Simulation summary

* ilmenite-type ZnSiO3 in R-3, -0.75% uniaxial strain along [1-100]: rigid-ion Morse (force field) volume per atom 9.0 Å^3/atom; vs observed: unstrained ZnSiO3 (C2/c): volume 11.05 Å³/atom (diffraction)
* Al1 W2 in No. 136: PBE volume per atom 15.4 Å^3/atom
* AlB2-type ZrB2 in P6/mmm, +1.2% uniaxial strain along [11-20]: r2SCAN volume per atom 10.4 Å^3/atom; vs observed: unstrained ZrB2 (P6/mmm): volume 10.18 Å³/atom (diffraction)
* O6 Pb1 Ru2 Sr1 in No. 38: revPBE volume per atom 12.8 Å^3/atom
* Se1 Zn1: PBE+D3(BJ) volume per atom 22.5 Å^3/atom; vs observed: volume 22.76 Å³/atom (diffraction)
* Mo1 O12 Te3 in No. 123: PBE volume per atom 15.3 Å^3/atom
* Al1 B1 P2 in No. 160: PW91 volume per atom 16.2 Å^3/atom
* Ge3 Si2 Sn1 in No. 44, -2.4% biaxial strain in the (001) plane: GFN1-xTB (tight binding) volume per atom 23.9 Å^3/atom
* C1 N5 Nb3 Ta3 in No. 99: rev-vdW-DF2 volume per atom 10.9 Å^3/atom
* Cr2 O7 Sr1 V1 in No. 59: PBE+U volume per atom 14.4 Å^3/atom
* Mg2 S3 Se1 Sn2 in No. 8: LDA volume per atom 21.4 Å^3/atom
* Pb4SSe3 in Pmm2: rev-vdW-DF2 volume per atom 28.7 Å^3/atom
* C2 N2 Ti3 V1 in No. 166, -0.8% uniaxial strain along [0001]: PET-OMAD-S (machine-learned potential) volume per atom 9.2 Å^3/atom
* Hf1 O6 Si2 in No. 21: PET-OMat-S+D3(BJ) (machine-learned potential) volume per atom 17.0 Å^3/atom
* C1 Pb1 Sn1 Ti1 in No. 25, at 2 GPa: LDA volume per atom 20.7 Å^3/atom
* O1 Zr3 in No. 182: PBEsol volume per atom 17.4 Å^3/atom; vs observed: O1 Zr3 (R-3c): volume 17.83 Å³/atom (diffraction)